First-principles data

Compound  Symmetry  System  Theory  Volume [Å³/atom]  lab value
Li<sub>2</sub>PO<sub>3</sub>F  R-3  -  DFT-r2SCAN  11.5  -
Sr3RuSb3  Cmce  -  DFT-r2SCAN  33.1  -
SnGeTe3  P-31m  -  rev-vdW-DF2  31.7  -
Ba<sub>2</sub>Sr<sub>2</sub>MnFeTa<sub>2</sub>O<sub>12</sub>  P-4m2  -  DFT-r2SCAN  13.0  -
scheelite-type YAsO<sub>4</sub>  -  -  DFT-r2SCAN  11.7  YAsO4 (I41/amd): volume = 12.40 Å³/atom (diffraction)
SrTa2H7  Fd-3m  -  DFT-r2SCAN  9.2  -
WNi  I4<sub>1</sub>/amd  -  DFT-r2SCAN  13.3  -
CaV<sub>2</sub>O<sub>6</sub>  Pbcn  -  r2SCAN+rVV10  11.1  -
PtHf<sub>4</sub>N<sub>3</sub>  P6<sub>3</sub>/mmc  -  DFT-PBEsol  13.2  -
CrB-type NiB  -  -  DFT-r2SCAN  7.9  volume = 8.02 Å³/atom (diffraction)
BaSr<sub>2</sub>Be<sub>6</sub>Al<sub>3</sub>As<sub>9</sub>  P6<sub>3</sub>  -  DFT-r2SCAN  20.6  -
BaCa<sub>2</sub>P<sub>2</sub>  P-3m1  -  r2SCAN+rVV10  30.5  -
Sr<sub>2</sub>TeO<sub>5</sub>  C2/c  -  DFT-r2SCAN  14.8  -
MgMo<sub>2</sub>Se<sub>7</sub>  P2<sub>1</sub>/c  -  r2SCAN+rVV10  22.8  -
Ta<sub>2</sub>PtSn<sub>3</sub>  P-4m2  -  DFT-r2SCAN  20.7  -
LaMoN<sub>3</sub>  I23  spin polarization neglected  DFT-r2SCAN  13.0  -